Calculated properties

MACE-MPA-0 (machine-learned potential) run on FeGa₂ (P4/mmm, #123) (remark: not the ground state; without LO-TO splitting) finished: highest Γ-point phonon frequency = 293 cm⁻¹
r²SCAN run on BaLuCuS₂Te (Cmcm, #63) finished: formation enthalpy = -1.72 eV per atom
rigid-ion Morse (force field) run on BaSnO₃ (barium metastannate) (R3̄, #148) finished: compression modulus = 100 GPa; vs measured: BaSnO3 (Pm-3m): bulk modulus = 145.87 GPa (ceramic, 298 K, 95% dense, derived from measured E and G)
WC run on Mg₆GeO₈ (Fm3̄m, #225), under biaxial strain of +1.6% in the (001) plane finished: calculated bandgap = 4.25 eV
HSE run on Ga₄Al₃In₃P₄Sb₆ (Cm, #8), at 1.5 GPa finished: average volume per atom = 26.3 Å³/atom
WC run on Sb2S2Se (Immm) finished: formation enthalpy = -0.21 eV per atom
GGA-PBEsol run on TiV₂W (Immm, #71), under biaxial strain of -1% in the (100) plane finished: DOS near E_F (about ±0.2 eV) = 1.357 states/eV per atom, average band velocity magnitude at E_F = 3.189 10⁵ m/s, ΔE vs. the undeformed cell = 2.918 meV/atom, half-trace of the in-plane stress tensor (compression negative) = -3.209 GPa
HSE run on fluorite-type AuIn₂, under biaxial strain of -1.5% in the (110) plane finished: calculated bandgap = 0.00 eV; vs measured: unstrained AuIn2 (Fm-3m): band gap = 0 eV (a metal, no gap)
MACE-MPA-0 (machine-learned potential) run on TiSTe (I212121) finished: average volume per atom = 32.2 Å³/atom
r2SCAN+rVV10 run on C₈H₇ClO₂Ru (P1̄, #2) finished: average volume per atom = 11.3 Å³/atom
WC run on ordered Hg₀.₅Zn₀.₅O (R3̄m, #166), under biaxial strain of -1.6% in the (101̄0) plane (remark: doubtful: a label or description may not fit the structure that was computed) finished: calculated bandgap = 0.86 eV
SevenNet-0 (machine-learned potential) run on CaZnSn (P6₃/mmc, #194) finished: formation enthalpy = -0.51 eV per atom
PET-MAD-S 1.6 (machine-learned potential) run on Pb₃CdTe₄ (R3̄m, #166), under biaxial strain of -2.4% in the (0001) plane finished: ΔE vs. the undeformed cell = 6.925 meV/atom, half-trace of the in-plane stress tensor (compression negative) = -1.408 GPa
r2SCAN+D3(BJ) run on SbH₄Br (P4/nmm, #129) finished: average volume per atom = 14.9 Å³/atom
GGA-PBEsol run on TaP (I41md), +3% biaxial strain in the (100) plane, other dimensions held (remark: doubtful: two programs disagree under PBEsol) finished: k (589 nm) = 2.539
r²SCAN run on MgRh₅P (P4/mmm, #123) finished: calculated density = 9.515 g/cm3, mean NN distance = 2.475 Å, a = 3.925 Å, unit cell dimension c = 6.456 Å, mean distance between the Rh site and its first-shell neighbors = 2.595 Å
GGA-PBEsol run on Tl₄MnSnF₁₂ (R3̄m, #166), at 2 GPa finished: magnetic moment = 0.17 μB/atom
HSE run on Hf₃ZrN₂Te₂ (P3m1, #156) finished: DOS near E_F (about ±0.2 eV) = 0.333 states/eV per atom
HSE06+D3(BJ) run on C₁₀H₁₀F₄N₂Pt (C2/m, #12) finished: average volume per atom = 9.7 Å³/atom
CHGNet 0.3.0 (machine-learned potential) run on Ba₃Ta₂O₃S₄ (P6₃, #173) finished: lowest ω_opt(Γ) (< 0 if imaginary) = 29.32 cm⁻¹
HSE12s run on ordered Ba₀.₂₅Ca₀.₇₅O (Cmmm, #65) finished: calculated bandgap = 4.58 eV
HSE06+D3 run on Hf2Zr2S7Se (P3m1), +1% uniaxial strain along [0001] finished: mean transverse strain ε_trans = -0.024 %
PET-OMat-S (machine-learned potential) run on Sr2PtZn (P21/m) finished: compression modulus = 32 GPa
GGA-PBEsol run on oxyvanite (trivanadium pentoxide) finished: DOS near E_F (about ±0.4 eV) = 0.640 states/eV per atom, near-E_F spin polarization = 80.88 %, maximum site-projected spin moment = 1.662 μ_B; vs measured: V3O5 (P2/c): ordered moment = 1.05 μB (for V, 1.5 K, neutron powder diffraction)